formula, symmetry, system, theory, result, lab value
Hf₆CN₅, #12, -1.6% uniaxial strain along [010], PBEsol, lattice parameter a 13.94 Å; lattice parameter b 3.138 Å; c lattice constant 6.421 Å; calculated density 14.01 g/cm^3; mean nearest-neighbour (NN) spacing 2.234 Å; minimum first-shell coordination distance d_min of Hf 2.228 Å, -
SrAuO2, C2/m, -1.5% uniaxial strain along [010], HSE06, lattice parameter a 7.118 Å; lattice parameter b 9.724 Å; c lattice constant 3.648 Å; calculated density 8.329 g/cm^3; mean nearest-neighbour (NN) spacing 2.156 Å; minimum first-shell coordination distance d_min of Sr 2.580 Å, -
Pb₆S₂SeTe₃, #12, -, r2SCAN, lattice parameter a 7.705 Å; lattice parameter b 13.34 Å; c lattice constant 7.693 Å; calculated density 7.881 g/cm^3; mean nearest-neighbour (NN) spacing 3.081 Å; cell angle beta (conventional cell) 109.5 deg, -
Ga₂TeSe₂, #1, -2.4% biaxial strain in the (001) plane, r2SCAN, lattice parameter a 6.733 Å; lattice parameter b 6.761 Å; c lattice constant 6.963 Å; calculated density 5.329 g/cm^3; mean nearest-neighbour (NN) spacing 2.419 Å; minimum first-shell coordination distance d_min of Se 2.331 Å, -
VCr₇, #139, at 4 GPa, r2SCAN, lattice parameter a 4.002 Å; c lattice constant 11.34 Å; calculated density 7.585 g/cm^3; mean nearest-neighbour (NN) spacing 2.447 Å; minimum first-shell coordination distance d_min of V 2.461 Å; first-shell V bond distance (max.) 2.461 Å, -
MnHfSb2, P-3m1, -, r2SCAN, lattice parameter a 4.078 Å; c lattice constant 6.504 Å; calculated density 8.454 g/cm^3; mean nearest-neighbour (NN) spacing 2.837 Å, -
AlN, -, -, HSE06, lattice parameter a 3.105 Å; c lattice constant 4.969 Å; calculated density 3.281 g/cm^3; mean nearest-neighbour (NN) spacing 1.886 Å; minimum first-shell coordination distance d_min of N 1.886 Å; first-shell N bond distance (max.) 1.898 Å, "a = 3.11, c = 4.97 Å (wurtzite), density 3.26 g/cm³ (point group 6mm)"
ordered Sc₀.₇₅In₀.₂₅N, #15, +1.5% biaxial strain in the (001) plane, r2SCAN, lattice parameter a 11.29 Å; lattice parameter b 6.536 Å; c lattice constant 5.555 Å; calculated density 5.266 g/cm^3; mean nearest-neighbour (NN) spacing 2.249 Å; minimum first-shell coordination distance d_min of N 2.224 Å, -
PtZn₂Ge, #194, -, r2SCAN, lattice parameter a 4.295 Å; c lattice constant 7.966 Å; calculated density 10.40 g/cm^3; mean nearest-neighbour (NN) spacing 2.545 Å, -
Ag₂Al₂STe₃, #1, -, HSE06, lattice parameter a 6.173 Å; lattice parameter b 6.291 Å; c lattice constant 7.215 Å; calculated density 5.041 g/cm^3; mean nearest-neighbour (NN) spacing 2.491 Å, -
VReSe3Te, Pm, -, r2SCAN+D3(BJ), lattice parameter a 5.977 Å; lattice parameter b 3.283 Å; c lattice constant 6.541 Å; calculated density 7.783 g/cm^3; mean nearest-neighbour (NN) spacing 2.511 Å; cell angle beta (conventional cell) 90.27 deg, -
CoCu₁₁, #12, +1.5% biaxial strain in the (010) plane, r2SCAN, lattice parameter a 8.522 Å; lattice parameter b 7.530 Å; c lattice constant 4.443 Å; calculated density 8.974 g/cm^3; mean nearest-neighbour (NN) spacing 2.509 Å; minimum first-shell coordination distance d_min of Co 2.511 Å, -
orthorhombic PdGe, -, -3.6% biaxial strain in the (001) plane, r2SCAN, lattice parameter a 5.545 Å; lattice parameter b 3.454 Å; c lattice constant 6.540 Å; calculated density 9.494 g/cm^3; mean nearest-neighbour (NN) spacing 2.472 Å; minimum first-shell coordination distance d_min of Pd 2.472 Å, "PdGe (Pnma): a = 5.8, b = 3.5 Å (powder, X-ray diffraction, on the paper's own axes)"
FePdS₂, #187, at 16 GPa, PBEsol, lattice parameter a 2.906 Å; calculated density 7.146 g/cm^3; minimum first-shell coordination distance d_min of Pd 2.210 Å; first-shell Pd bond distance (max.) 2.210 Å; volumetric strain -10.48 %, -
TaW₃Mo₄Ru₄Pt₄, #71, -3% biaxial strain in the (001) plane, r2SCAN, lattice parameter a 7.589 Å; lattice parameter b 7.594 Å; c lattice constant 8.047 Å; calculated density 16.48 g/cm^3; mean nearest-neighbour (NN) spacing 2.669 Å; minimum first-shell coordination distance d_min of W 2.648 Å, -
Pd₅AuSn₃, #193, at 2.5 GPa, r2SCAN, lattice parameter a 7.917 Å; c lattice constant 5.595 Å; calculated density 11.87 g/cm^3; mean nearest-neighbour (NN) spacing 2.678 Å; minimum first-shell coordination distance d_min of Pd 2.622 Å; first-shell Pd bond distance (max.) 3.104 Å, -
C7H3F2N, P21/m, at 3 GPa, r2SCAN+D3(BJ), lattice parameter a 3.450 Å; lattice parameter b 7.275 Å; c lattice constant 10.03 Å; calculated density 1.835 g/cm^3; mean nearest-neighbour (NN) spacing 1.194 Å; minimum first-shell coordination distance d_min of N 1.156 Å, -
La₄BiS₇, #115, at 3 GPa, r2SCAN, lattice parameter a 4.066 Å; c lattice constant 16.93 Å; calculated density 5.868 g/cm^3; mean nearest-neighbour (NN) spacing 2.884 Å; minimum first-shell coordination distance d_min of Bi 2.875 Å; first-shell Bi bond distance (max.) 2.875 Å, -
Ag2SnSbTe4, P2/m, -, r2SCAN, lattice parameter a 7.403 Å; lattice parameter b 4.301 Å; c lattice constant 7.470 Å; calculated density 7.164 g/cm^3; mean nearest-neighbour (NN) spacing 3.012 Å; cell angle beta (conventional cell) 109.6 deg, -
PbTi2ZrO6, Fm-3m, at 8 GPa, r2SCAN, lattice parameter a 7.691 Å; calculated density 7.157 g/cm^3; mean nearest-neighbour (NN) spacing 2.082 Å; mean Zr-site bond distance (CN = 12) 2.719 Å, -
Ti₂Ru₆C, #225, -, r2SCAN, lattice parameter a 7.818 Å; calculated density 9.927 g/cm^3; mean nearest-neighbour (NN) spacing 2.190 Å, -
PbZn₄Te₅, #166, at 1 GPa, r2SCAN, lattice parameter a 4.117 Å; c lattice constant 51.13 Å; calculated density 7.344 g/cm^3; mean nearest-neighbour (NN) spacing 2.885 Å; minimum first-shell coordination distance d_min of Pb 3.165 Å; first-shell Pb bond distance (max.) 3.165 Å, -
PtVMoSe₆, #8, -, r2SCAN+rVV10, lattice parameter a 13.09 Å; lattice parameter b 3.440 Å; c lattice constant 8.483 Å; calculated density 7.354 g/cm^3; mean nearest-neighbour (NN) spacing 2.485 Å; cell angle beta (conventional cell) 105.3 deg, -
Ga6AlN3As4, Imm2, -, r2SCAN, lattice parameter a 3.685 Å; lattice parameter b 3.688 Å; c lattice constant 35.48 Å; calculated density 5.421 g/cm^3; mean nearest-neighbour (NN) spacing 2.203 Å; minimum first-shell coordination distance d_min of As 2.375 Å, -